| formula | symmetry | case | functional | remark | result | experiment |
|---|---|---|---|---|---|---|
| monoclinic La₂AgGa₁₀ | C2/m, No. 12 | - | PBEsol | doubtful: it relaxed to a cell whose proportions differ from the given one's by over 8% | atomic volume 19.5 Å³ per atom | - |
| monoclinic PbCd₃S₄ | Cm, No. 8 | - | PET-MAD-S 1.6 (machine-learned potential) | - | formation energy per atom -0.73 eV/atom | - |
| RuCoCu | - | thin (10-10)-oriented layer, ~9 Å thick, outermost Cu replaced by Pd | PBEsol | - | WF 4.80 eV | - |
| orthorhombic calcium titanate | Imma, No. 74 | N incorporated on the O sublattice (4-fold site), on 1 of 24 sublattice sites | HSE06 | doubtful | calculated largest gap near EF 1.975 eV | undoped CaTiO3 (Pnma): band gap = 3.6 eV (approximate) |
| hexagonal NbNiSn | P6₃/mmc, No. 194 | - | LDA | - | average DOS within approximately ±0.4 eV of the Fermi level 0.892 states/eV per atom | - |
| tetragonal La₃RuTe₂ | I4/mmm, No. 139 | Ba incorporated on the La sublattice (6-fold site), on 1 of 15 sublattice sites | WC | - | average DOS within approximately ±0.4 eV of the Fermi level 0.524 states/eV per atom | - |
| orthorhombic La₄Sc₄Ge₄CN | Cmmm, No. 65 | - | r2SCAN | - | average DOS within approximately ±0.4 eV of the Fermi level 0.489 states/eV per atom; enthalpy of mixing ΔH_mix from the I4/mmm end members La₂Sc₂Ge₂N and La₂Sc₂Ge₂C -3.610 meV atom⁻¹ | - |
| orthorhombic Hf₃Mo₂Pd | Cmmm, No. 65 | (010) slab, 6.9 Å thin film | r2SCAN+SOC | doubtful: it includes the strain energy of another functional's geometry | surface energy γ 2.67 J m⁻² | - |
| rhombohedral La₂YLuO₆ | R3, No. 146 | neutral missing O atom (site 1 of 2), pure-element reservoirs, 30-atom supercell | r2SCAN | doubtful: the cell isn't fully relaxed | formation energy 6.88 eV | - |
| B-Nb2O5 | C2/c | Y substituting for Nb, 25% Y | r2SCAN | - | cell length a 13.23 Å; b 5.035 Å; unit-cell parameter c 5.780 Å; ⟨dNN⟩ (dopant site, 6-fold coordination) 2.250 Å; ΔV_atom/V_atom 9.835 % | - |
| orthorhombic Ta₃MoW₄B₄ | Amm2, No. 38 | - | HSE12s+SOC | - | average DOS within approximately ±0.4 eV of the Fermi level 0.280 states/eV per atom | - |
| YAlSi2 | P-3m1 | (10-11) surface, 10.1 Å film | r2SCAN | - | WF 4.27 eV | - |
| Ca2IrZn6 | P-3m1 | - | LDA+SOC | - | atomic volume 16.6 Å³ per atom | - |
| MgAs₂ | - | thin (001)-oriented layer, ~8 Å thick, outermost As replaced by Sb | PBEsol | - | electron affinity 3.58 eV | - |
| tetragonal Ca₂AuZn₄Si₃ | P-4m2, No. 115 | neutral Au self-interstitial, pure-element reservoirs, 30-atom supercell | HSE06 | doubtful: it includes the strain energy of another functional's geometry | formation energy 1.35 eV | - |
| triclinic Sn₃Ge₃Si | P1, No. 1 | neutral missing Si atom (site 1 of 2), periodic cell with 42 atoms | HSE06 | - | average DOS within approximately ±0.4 eV of the Fermi level 0.127 states/eV per atom | - |
| monoclinic MnBiS₂Br | C2/m, No. 12 | neutral Bi antisite on the S site (3-fold site), pure-element reservoirs, 30-atom supercell | r2SCAN | not the ground state | formation energy 2.42 eV | - |
| monoclinic La₃Cu₂Zn₇ | C2/m, No. 12 | Au incorporated on the Cu sublattice, on 1 of 6 sublattice sites | PBEsol | - | cell length a 9.378 Å; b 5.416 Å; unit-cell parameter c 9.254 Å; ⟨dNN⟩ (dopant site, 6-fold coordination) 2.645 Å; ΔV_atom/V_atom 1.106 % | - |
| Cs2SnCl6 | P-3m1 | - | PBEsol | - | atomic volume 30.6 Å³ per atom | Cs2SnCl6 (Fm-3m): volume = 30.97 Å³/atom (diffraction) |
| Pd2SiGe5P4 | P1 | - | HSE06 | - | enthalpy of mixing ΔH_mix from the P1 end members PdSi₃P₂ and PdGe₃P₂ 16.78 meV atom⁻¹ | - |
| Zr6NO2 | Pnnm | - | LDA | - | average DOS within approximately ±0.4 eV of the Fermi level 0.607 states/eV per atom | - |
| tetragonal SrPdRuGe₂ | I-4m2, No. 119 | neutral missing Ru atom, periodic cell with 25 atoms | SCAN | - | average DOS within approximately ±0.4 eV of the Fermi level 0.377 states/eV per atom | - |
| trigonal ordered HfS₁.₅Se₀.₅ | P-3m1, No. 164 | 2D form, 1-layer-thick film | rev-vdW-DF2 | - | electron affinity 5.36 eV | - |
| Ta2NbSe12I | P-421c | - | r2SCAN | doubtful: the cells may differ in a second way, such as a distortion that only some of them made, so their differences needn't come from the stated change | enthalpy of mixing ΔH_mix from the P4/mnc end members Nb₃Se₁₂I and Ta₃Se₁₂I -5.158 meV atom⁻¹ | - |
| orthorhombic Au₈Ag₃Al₂ | Cmmm, No. 65 | (010) slab, 22.4 Å thin film | r2SCAN | - | ⟨dNN⟩ 2.631 Å; film thickness (nucleus to nucleus) 22.01 Å; smallest interatomic separation 2.502 Å | - |
| MgVI4 | P2/m | sheet, 1 layer | HISS | - | net magnetization 0.50 Bohr magnetons per atom | - |
| monoclinic PdSnSe₄ | P2₁/c, No. 14 | - | r2SCAN | - | average DOS within approximately ±0.4 eV of the Fermi level 0.417 states/eV per atom | - |
| rhombohedral MgLuAlO₄ | R3m, No. 160 | neutral missing O atom (next to 1 Al and 3 Mg), periodic cell with 28 atoms | r2SCAN | - | average outward displacement of the defect's nearest neighbors -0.018 Å; largest displacement of a host atom 0.028 Å | - |
| trigonal Ti₃Cu₄Al₂ | P-3m1, No. 164 | - | SevenNet-l3i5 (machine-learned potential) | - | formation energy per atom -0.29 eV/atom | - |
| wurtzite aluminum nitride | - | Cl incorporated on the N sublattice, on 1 of 36 sublattice sites | SG4 | - | ΔE_sub 7.43 eV | - |
| Sr3InAlSi2 | Imm2 | (010) surface, 11.9 Å film | HSE06 | - | WF 3.30 eV | - |
| monoclinic Y₃Sc₂ | C2/c, No. 15 | (001) slab, 8.3 Å thin film | LDA | - | WF 3.27 eV | - |